Calculated properties

triclinic Li12Nb4PO13 (P1) was studied in LDA (remark: doubtful), where its maximum local spin moment equals 0.001 μB. rhombohedral Ca3CoRhO6 (R-3c) was studied in r²SCAN (remark: doubtful: the run may have ended in a false, metastable or unconverged electronic or spin state), where its near-Fermi-level density of states (DOS, window half-width ≈ 0.4 eV) equals 0.402 states/eV per atom and its spin polarization P close to the Fermi level equals -79.90 %. The (11-20) surface of RbAlPH (P63mc) (9.9 Å film) was studied in LDA, where its E_vac − E_CBM equals 2.09 eV. Within sX-LDA, tetragonal YTaO4 (I41md) is found to have a theoretical Eg (direct) of 4.776 eV. Experiment gives YTaO4 (C2/c) an optical gap of 5.0 eV (single crystal, absorption edge from Tauc plots of polarized transmittance).